| Crystal | Space group | System | lab value | Functional | Remark | Highest phonon wavenumber at q = 0 (without LO–TO splitting) [cm⁻¹] |
|---|---|---|---|---|---|---|
| B19 PdTi | - | shear strain of +2.25% between the [001] and [100] directions | - | GGA-PBEsol | without LO-TO splitting | 249 |
| Ti2TaSiC4 | P3m1 | uniaxial [0001] strain of -0.8% | - | GGA-PBEsol | without LO-TO splitting | 755 |
| InAlP2 | P3m1 | at 4 GPa | - | GFN1-xTB (tight binding) | without LO-TO splitting | 406 |
| LaPdGe2Si | I4mm | +1% biaxial strain in the (100) plane | - | MACE-MPA-0 (machine-learned potential) | without LO-TO splitting | 296 |
| GaLaSe2 | R-3m | - | - | GGA-PBEsol | without LO-TO splitting | 159 |
| MgCu2SiTe4 | I-42m | - | - | r²SCAN | without LO-TO splitting | 353 |
| TiSi4C5 | P3m1 | - | - | r²SCAN | without LO-TO splitting | 900 |
| NiCr2 | Fmmm | - | - | AM05 | without LO-TO splitting | 338 |
| β-beryllia | - | - | BeO (bromellite, P63mc): highest zone-centre phonon 1097 cm⁻¹ (Raman) | Tersoff (force field) | without LO-TO splitting | 1984 |
| LuRbS2 | P63/mmc | in the RbScS2 lattice | - | GGA-PBEsol | without LO-TO splitting | 311 |
| ZnCaSrAs2 | Cmc21 | under biaxial strain of -0.8% in the (100) plane | - | HSE | without LO-TO splitting | 259 |
| ZnHgSe2 | Cm | +2% uniaxial strain along [001] | - | Stillinger-Weber (force field) | without LO-TO splitting | 311 |
| Pb3Mg2S3Se2 | R-3m | under biaxial strain of +2% in the (10-10) plane | - | HSE | without LO-TO splitting | 303 |
| tin(IV) sulfide | R-3m | under biaxial strain of -1.6% in the (0001) plane | unstrained SnS2 (P-3m1): highest zone-centre phonon 339 cm⁻¹ (single crystal, room-temperature far-infrared reflectivity) | HSE06+D3(BJ) | without LO-TO splitting | 389 |
| ZnCuIrSr | R3m | -1.5% strain along the [1-100] axis, no transverse cell relaxation | - | GGA-PBEsol | without LO-TO splitting | 259 |
| Mg2Cs2Si2O7 | P-31m | - | - | GGA-PBEsol | without LO-TO splitting | 849 |
| Sr3Sc2Ag2O5Se2 | I4/mmm | - | - | r2SCAN+D3(BJ) | without LO-TO splitting | 765 |
| Pb2BaF6 | Immm | - | - | r²SCAN | without LO-TO splitting | 315 |
| PbCd2ZnSe4 | Pm | +1.2% biaxial strain in the (001) plane | - | GGA-PBEsol | without LO-TO splitting | 214 |
| NaK2RbCl4 | P2/m | - | - | GGA-PBEsol | without LO-TO splitting | 173 |
| CuNiLa2 | Amm2 | - | - | HSE | without LO-TO splitting | 137 |
| SrGa2Bi | P4/mmm | - | - | GGA-PBEsol | without LO-TO splitting | 152 |
| Pt2LaMgP2 | P-3m1 | in the MgLaNi2P2 lattice | - | GGA-PBEsol | without LO-TO splitting | 389 |
| B5N4Sb | Imm2 | - | - | PET-OMat-S (machine-learned potential) | without LO-TO splitting | 1039 |
| ordered In0.2Ga0.8P | R3m | uniaxial [0001] strain of +2% | - | GGA-PBEsol | without LO-TO splitting | 372 |
| Ga2Sb2Te5Se | Cm | in the Ga2Al2Te5Se lattice | - | PET-OMat-S+D3(BJ) (machine-learned potential) | without LO-TO splitting | 252 |
| SnPb5Se6 | P-31m | - | - | r²SCAN | without LO-TO splitting | 147 |
| CdMgSi2P4 | I-4 | +2.4% biaxial strain parallel to (001), zero out-of-plane strain | - | PET-MAD-S 1.6 (machine-learned potential) | without LO-TO splitting | 439 |
| elpasolite cesium sodium yttrium chloride | - | - | highest zone-centre phonon 285 cm⁻¹ (Raman spectroscopy) | GGA-PBEsol | without LO-TO splitting | 285 |
| ordered Ge0.6875Sn0.3125 | P3m1 | - | - | GGA-PBEsol | without LO-TO splitting | 261 |
| HgCd3S3Te | Pmm2 | - | - | Stillinger-Weber (force field) | without LO-TO splitting | 376 |
| mercuric telluride | P42/mnm | under biaxial strain of +1.5% in the (001) plane | HgTe (zinc blende, F-43m): highest zone-centre phonon 116 cm⁻¹ (film, 1.5 K, resonant Raman scattering) | GGA-PBEsol | without LO-TO splitting | 136 |